Compound & Space group & Case & Theory & Result & expt. \\
\hline
(311) cubic calcium fluoride surface & - & 11.5 Å thick & DFT (LDA) & theoretical minimum vertical band gap 5.803 eV & bulk CaF2 (Fm-3m): smallest direct gap 12.1 eV (far-UV reflectance) \\
Hf3TiP4 & P3m1 & (11-20) surface, 9.0 Å film & DFT-r2SCAN & electron work function 4.0 eV & - \\